Calculated properties

* CsGa3(SeO3)2F6 in P63mc: r2SCAN+rVV10 V/N 14.4 Å³ per atom; vs lab value: volume = 14.75 Å³/atom (273 K, diffraction)
* OsNiLa2O6 in R-3: r2SCAN meta-GGA V/N 12.3 Å³ per atom